Simulation summary

| compound | space group | case | method | remark | result | expt. |
|---|---|---|---|---|---|---|
| Mn5FeGe2 | Amm2 | +4.5% shear strain between [100] and [010] | WC | - | net magnetization 1.12 Bohr magnetons per atom | - |
| arsenic | C2/m, no. 12 | - | PBE+D3(BJ) | - | mass density 6.386 g cm⁻³; mean nearest-neighbour distance 2.688 Å; cell length a 3.805 Å; unit cell dimension b 3.796 Å; lattice constant c 2.697 Å; conventional unit cell angle β 90.86 deg | As (α, R-3m): density = 5.727 g/cm³ (293 K) |
| NiPt | R-3m, no. 166 | - | PW91 | - | net magnetization 0.50 Bohr magnetons per atom | Ni0.5Pt0.5 (alloy, Fm-3m): saturation moment per atom = 0.22 μB (average moment per atom) |
| ordered InSe$_{0.75}$S$_{0.25}$ | P3m1, no. 156 | - | MACE-MPA-0+D3(BJ) (machine-learned potential) | - | average volume per atom 29.5 Å³/atom | - |
| zirconium ditelluride | P-3m1, no. 164 | - | PBE+D3(BJ) | doubtful | average volume per atom 28.4 Å³/atom | - |
| ordered SnSe$_{0.8}$Te$_{0.2}$ | C2/m, no. 12 | at 0.5 GPa | DFT (r2SCAN) | - | average volume per atom 28.0 Å³/atom | - |
| AlScO$_3$ | P3m1, no. 156 | - | PBE+D3(BJ) | - | lowest q = 0 optical phonon frequency ν$_{opt}$ (minus sign if imaginary) 133.3 cm^-1; ⟨ε$_∞$⟩ 3.922; static refractive index n(0) averaged over directions 1.980; extraordinary minus ordinary refractive index -0.174 | - |
| InAlO$_3$ | R3m, no. 160 | -1.5% biaxial strain in the (10-10) plane | HSE06@PBE | - | computed min. direct gap 3.974 eV | - |
| NbMo$_2$ | P-3m1, no. 164 | +2.4% biaxial strain in the (0001) plane | PET-OMAD-S (machine-learned potential) | - | lowest q = 0 optical phonon frequency ν$_{opt}$ (minus sign if imaginary) 174.8 cm^-1 | - |
| stannite-type copper zinc germanium selenide | - | +1.5% biaxial strain in the (001) plane | DFT-PBEsol | - | average volume per atom 21.7 Å³/atom | unstrained Cu2ZnGeSe4 (I-42m): volume = 21.73 Å³/atom (diffraction) |
| ordered SnS$_{1.75}$Te$_{0.25}$ | R3m, no. 160 | - | DFT-PBEsol | - | formation energy per atom -0.39 eV atom⁻¹ | - |
| ordered Al$_{0.5}$Ga$_{0.5}$P | P-4m2, no. 115 | - | DFT (LDA) | - | average volume per atom 19.9 Å³/atom | - |
| Ga2Al2GeO8 | Cm | - | DFT-PBE | - | computed band gap E$_g$ 2.73 eV | - |
| chromium diselenide | P6$_3$/mmc, no. 194 | +2% biaxial strain in the (0001) plane, other dimensions held | r2SCAN+rVV10 | - | lowest q = 0 optical phonon frequency ν$_{opt}$ (minus sign if imaginary) 22.80 cm^-1 | - |
| GeSi$_2$ | Imm2, no. 44 | +0.8% biaxial strain in the (001) plane | Tersoff (force field) | - | E(ε) − E(0) 1.228 meV per atom; average in-plane normal stress (+ tensile, − compressive) 1.167 GPa | - |
| Fe$_3$PdPtNi | P3m1, no. 156 | - | DFT (LDA) | - | mass density 11.94 g cm⁻³; mean nearest-neighbour distance 2.396 Å; cell length a 4.090 Å; lattice constant c 5.066 Å; mean bond length between the Pd site and its 11 nearest neighbours 2.580 Å | - |
| molybdenum disulfide | Pa-3, no. 205 | at 1.5 GPa | DFT (r2SCAN) | - | DOS near E$_F$ (about ±0.4 eV) 0.230 states/eV per atom; spin polarization near the Fermi level 7.79 %; maximum site-projected spin moment 1.973 μ_B | - |
| spinel LiTi$_2$O$_4$ | Fd-3m, no. 227 | -1.5% biaxial strain in the (001) plane | MACE-MPA-0 (machine-learned potential) | - | average volume per atom 10.6 Å³/atom | unstrained LiTi2O4 (Fd-3m): volume = 10.55 Å³/atom (diffraction) |
| ordered Mo$_{0.5}$W$_{0.5}$Se$_2$ | - | atomically thin sheet | DFT-PBE | doubtful: the gap is so narrow that the bands may be crossed or inverted | computed band gap E$_g$ 0.04 eV | - |
| TiSiC$_2$ | Cm, no. 8 | -1.6% biaxial strain in the (001) plane | PET-OMat-S (machine-learned potential) | - | E(ε) − E(0) 6.110 meV per atom; average in-plane normal stress (+ tensile, − compressive) -5.235 GPa | - |
| KLaTi2O6 | Amm2 | -0.5% biaxial strain in the (001) plane | DFT-PBEsol | - | lowest q = 0 optical phonon frequency ν$_{opt}$ (minus sign if imaginary) 36.18 cm^-1 | - |
| LaRu$_3$Pb$_2$ | P6/mmm, no. 191 | - | DFT (r2SCAN) | - | net magnetization 0.24 Bohr magnetons per atom | - |
| Na$_6$SbBi | P-6m2, no. 187 | +1% uniaxial strain along [1-100], other dimensions held | DFT-PBE | - | lowest q = 0 optical phonon frequency ν$_{opt}$ (minus sign if imaginary) 36.56 cm^-1 | - |
| Cd2Hg3Se2Te3 | Imm2 | -3% biaxial strain in the (001) plane | DFT-PBEsol | - | computed band gap E$_g$ 0.00 eV | - |